C3Si3N8 in P-6 by HSE06 hybrid DFT => V/N 8 Å3/atom
FeNi9Zn2 in P4/mmm by PET-OMat-S (machine-learned potential) (remark: without LO-TO splitting) => highest phonon wavenumber at q = 0 (without LO–TO splitting) 282 1/cm
RhZnCl6 in R-3 by SevenNet-l3i5 (machine-learned potential) => formation energy per atom -0.7 eV atom⁻¹
mercury sulfide in R3m by HSE06 hybrid DFT => theoretical band gap E_g 0.5 eV; vs experiment: HgS (α (trigonal)): band gap = 2.0 eV
VNiLa2O6 in R-3, at 4.5 GPa by r2SCAN meta-GGA => maximum spin magnetic moment on a single atom 1.633 μB
Ni5AgCo2 in P2, +0.75% biaxial strain in the (001) plane by WC => mean density of states in a window of roughly ±0.2 eV centred on E_F 1.273 states/eV per atom, spin polarization near E_F -73.66 %, maximum spin magnetic moment on a single atom 1.777 μB
Pd8Hf in I4/mmm, +1% uniaxial strain along [001] by GFN1-xTB (tight binding) => V/N 17 Å3/atom
AlAgIrNb in P4_2/mmc by DFT-LDA (remark: doubtful: it includes the strain energy of another functional's geometry) => formation energy per atom -0.2 eV atom⁻¹
LiSb3O8 in C2/m by SCAN => electron effective mass m* 0.36 m_0
Pb2ZnPt2 in P-3m1 by HSE06 hybrid DFT => lowest Γ-point phonon frequency excluding acoustic modes (imaginary reported as negative) 58.18 1/cm
Gd2AgZn in P4/mmm by HSE06 hybrid DFT => mean density of states in a window of roughly ±0.2 eV centred on E_F 0.554 states/eV per atom, spin polarization near E_F 14.32 %, maximum spin magnetic moment on a single atom 7.347 μB
CuAuO in P2_1/m, +1% biaxial strain in the (100) plane by HSE06 hybrid DFT => theoretical band gap E_g 1.5 eV
TaGe2 in Pnma by r2SCAN meta-GGA => V/N 17 Å3/atom; vs experiment: TaGe2 (P6222): volume = 15.79 Å³/atom (diffraction)
In2Ta3Zr3 in I4mm by DFT (PBEsol) => stiffness matrix element C33 149.8 GPa, stiffness matrix element C44 76.23 GPa, Poisson's ratio from the Hill-averaged bulk and shear moduli 0.316, v_L (polycrystal) 4.303 km s⁻¹, speed of sound (shear waves, polycrystal) 2.232 km s⁻¹, θ_D from the mean sound velocity 274.1 K
MoSr3O6 in P2_1/c, at 8 GPa by HSE06 hybrid DFT => theoretical band gap E_g 3.8 eV
NbTi3Si2 in Cmmm by PET-OMat-S (machine-learned potential) => B_0 150 GPa